Computed values

[MACE-MPA-0 (machine-learned potential)] ordered Rb0.5K0.5Cl in P4/mmm, tetragonal: volume = 35.1 Å³ per atom
[PBEsol] Sb2FeGaO6 in R3, rhombohedral, -2% equibiaxial strain in (0001) (remark: doubtful: the k-points may have missed a band edge, or a crossing of bands): hole mass (harmonic mean over directions) = 2.142 m_e
[PET-OMat-S (machine-learned potential)] Hg4S2SeTe in P3m1: lowest optical phonon at the zone centre (negative if imaginary) = 17.65 cm⁻¹
[PBEsol] RhPd in P4/mmm, -2.4% uniaxial strain along [110]: mean transverse strain = 0.927 %
[GLLB-SC] ScSnSbS4, sheet: calculated band gap = 1.67 eV
[r2SCAN] Pt2HgTe3 in P-3m1, trigonal: density of states within about 0.4 eV of the Fermi level = 0.226 states/eV per atom
[PET-OMat-S (machine-learned potential)] Hf3Nb3CN5 in P4mm, tetragonal: lowest optical phonon at the zone centre (negative if imaginary) = 37.32 cm⁻¹
[B3LYP] B1 YN, -1.6% uniaxial strain parallel to [110]: calculated band gap = 1.56 eV [measured: unstrained YN (Fm-3m): band gap 1.5 eV]
[GW (G0W0@PBEsol)] ordered Ga0.25Al0.75N in P3m1, trigonal, -1% equibiaxial strain in (0001): calculated band gap = 4.88 eV [measured: Ga0.25Al0.75N (alloy, wurtzite, P63mc): band gap 5.25 eV (film, 300 K, deep-UV photoluminescence)]
[PBE] Co4GaGe3 in Pmc21, orthorhombic, P = 6 GPa: longest distance from Ga to its first shell of neighbours = 2.919 Å, change in volume = -3.717 %
[MACE-MPA-0 (machine-learned potential)] Sn3GeSi2N8 in Pm, monoclinic: volume = 13.8 Å³ per atom
[PBE] ordered CdS0.75Te0.25 in Amm2, orthorhombic, +3% equibiaxial strain in (010): longest distance from S to its first shell of neighbours = 2.680 Å, strain normal to the (010) plane = -2.541 %
[PET-OMAD-S (machine-learned potential)] SnSb2Te4, 2D form, biaxial strain ε∥ = +1.2%: lowest optical phonon at the zone centre (negative if imaginary) = 30.56 cm⁻¹
[optB88-vdW] ordered InSe0.5S0.5 in R3m, rhombohedral (remark: doubtful: the gap is so narrow that the bands may be inverted): hole mass (harmonic mean over directions) = 0.172 m_e
[PBE+D3(BJ)] GeSi2O6 in C222, orthorhombic: volume = 14.7 Å³ per atom
[SevenNet-l3i5 (machine-learned potential)] Cu2GaN2I in I-4m2, tetragonal: volume = 14.1 Å³ per atom
[PBE+D3(BJ)] NbS2 in P-3m1, trigonal: volume = 18.2 Å³ per atom
[PET-OMat-S (machine-learned potential)] CaFe2S4 in I41/amd, tetragonal, P = 3 GPa: volume = 17.1 Å³ per atom
[PBE] CsCdF2I in Pmmm, orthorhombic, -1% equibiaxial strain in (001): longest distance from F to its first shell of neighbours = 2.297 Å, strain normal to the (001) plane = 0.882 %
[PET-MAD-S 1.6 (machine-learned potential)] BaC2 in P6/mmm, hexagonal: energy of formation = 1.15 eV per atom [measured: BaC2 (I4/mmm): formation enthalpy -17.7 kcal/mol, or -0.256 eV/atom (298 K)]
[PBE+D3(BJ)] AgHgAsS3 in Cc, -0.5% biaxial strain in the (001) plane: mean electron mass = 0.54 electron masses
[SevenNet-0 (machine-learned potential)] HfTiSiGe in Pm, monoclinic: lowest optical phonon at the zone centre (negative if imaginary) = 89.30 cm⁻¹
[SCAN] Li2RhAl in F-43m, +2.4% uniaxial strain along [110]: density of states within about 0.2 eV of the Fermi level = 0.316 states/eV per atom, mean Fermi velocity = 8.056 10⁵ m/s
[PBE] PbGe2Si2 in R3m, at 1 GPa: lattice constant a = 4.144 Å, lattice constant c = 51.06 Å, density = 5.360 g/cm³, mean distance to the nearest neighbour = 2.470 Å, mean distance from the Pb site to its 4 nearest neighbours = 2.640 Å
[PBE] SrSnO3 in Imma, orthorhombic, +2.4% uniaxial strain parallel to [100]: volume = 14.0 Å³ per atom [measured: unstrained SrSnO3 (Pnma): volume 13.13 Å³/atom (diffraction)]
[PET-OMat-S (machine-learned potential)] InGa2P2Sb in I-4m2: volume = 25.7 Å³ per atom
[non-SCC DFTB (tight binding)] C2Si in P3m1: volume = 9.2 Å³ per atom
[PBEsol] Y2BiO2 in I4/mmm, tetragonal, +0.75% equibiaxial strain in (001) (remark: doubtful): density of states within about 0.2 eV of the Fermi level = 0.120 states/eV per atom
[LDA+SOC] 1T-SnSe2 in P-3m1, -1% biaxial strain in the (0001) plane: energy relative to the unstrained cell = 1.797 meV/atom, mean in-plane stress, positive in tension = -1.182 GPa
[SevenNet-l3i5 (machine-learned potential)] Li2InPb in Fm-3m, cubic (remark: without LO-TO splitting): top optical phonon = 222 cm⁻¹
[PBE] Ag3CuIn2Sn2 in Pm, monoclinic, biaxially strained by +2.4% in the (100) plane, cell otherwise fixed (remark: doubtful): energy relative to the unstrained cell = 8.221 meV/atom
[PET-MAD-S 1.6 (machine-learned potential)] SrGa2Al2 in Imm2, orthorhombic: shear modulus (Hill average) = 27.08 GPa, Young's modulus (Hill average) = 69.35 GPa